Calculated properties

compound & space group & case & theory & remark & result & measured \\
\hline
rock-salt CdS & Fm-3m & neutral Li interstitial, 32-atom cell, Cd-rich & DFT-PBEsol & doubtful & ΔE_f -0.67 eV & - \\
xenotime yttrium orthophosphate & I41/amd & (110) facet, 12.2 Å thick & DFT (LDA) & - & electron affinity 2.89 eV & - \\
IrTe2 & P-3m1 & (10-10) surface, 6.8 Å film & DFT-PBE & - & computed band-gap energy 0.00 eV & bulk IrTe2 (C2/m): band gap = 0 eV (a metal, no gap) \\
TaMoS3Se & P3m1 & As substituting for S (site 2 of 3), 8.33% As & DFT-r2SCAN & doubtful: the cells may differ in a second way, such as a distortion that only some of them made, so their differences needn't come from the stated change & density of states within about 0.4 eV of the Fermi energy 0.410 states/eV per atom & - \\
thorite (thorium orthosilicate) & - & (110) facet, 10.1 Å thick & r²SCAN+SOC & - & electron affinity 2.54 eV & - \\
rhombohedral scandium(III) telluride & R-3m & 2D sheet, number of layers: 3 & r²SCAN+rVV10 & - & ionisation energy 5.49 eV & - \\
SnGeSb2Te5 & Cm & (010) surface, 6.1 Å film & DFT-PBE & doubtful: it includes the strain energy of another functional's geometry & surface energy per unit area 0.09 J m-2 & - \\
tetragonal ordered Hf0.5Zr0.5N & I41/amd & (001) facet, 4.5 Å thick & DFT-PBE & - & workfunction 2.75 eV & - \\
epsilon-Ag3Sn & - & - & DFT-r2SCAN & - & lattice parameter a 4.844 Å; lattice parameter b 6.006 Å; c 5.182 Å; mass density 9.743 g/cc; mean NN distance 2.954 Å; minimum interatomic distance 2.949 Å & a = 4.78, b = 5.968, c = 5.184 Å (diffraction, on the paper's own axes), density = 9.93 g/cm³ (Cu3Ti type (oP8)) \\
hexagonal ordered Si1.5Ge1.5N4 & P-6 & - & r²SCAN+rVV10 & - & computed band-gap energy 3.70 eV & - \\
Zn2InAl3O8 & P1 & N substituting for O (site 1 of 8), 1 in 16 & DFT-PBEsol & - & computed largest energy gap near the Fermi level 1.498 eV; computed energy of the lowest unoccupied state relative to the highest occupied state 0.196 eV & - \\
wurtzite InP & P63mc & (10-10) surface, 14.6 Å film & DFT-PBEsol & doubtful: it includes the strain energy of another functional's geometry & surface energy per unit area 0.63 J m-2 & InP (F-43m): surface energy = 0.86 J/m² ((110) face, fracture surface energy) \\
alpha-germanium monoselenide & Pnma & 2D sheet, number of layers: 3 & rev-vdW-DF2 & - & cleavage energy 0.50 J m-2 & - \\
trigonal ordered Ga0.5Al0.5As0.5Sb0.5 & P3m1 & - & LAK & doubtful: it includes the strain energy of another functional's geometry & formation enthalpy -0.35 eV atom⁻¹ & - \\
MgTiAgTl & - & (110) film, about 10 Å thick, with Pb for the outermost Tl & DFT-PBE & - & spin polarization ratio near the Fermi energy -5.10 %; maximum site-projected spin moment 0.733 μB & - \\
MgPbO2 & P4mm & - & HSE06@PBE & - & computed band-gap energy 2.48 eV & - \\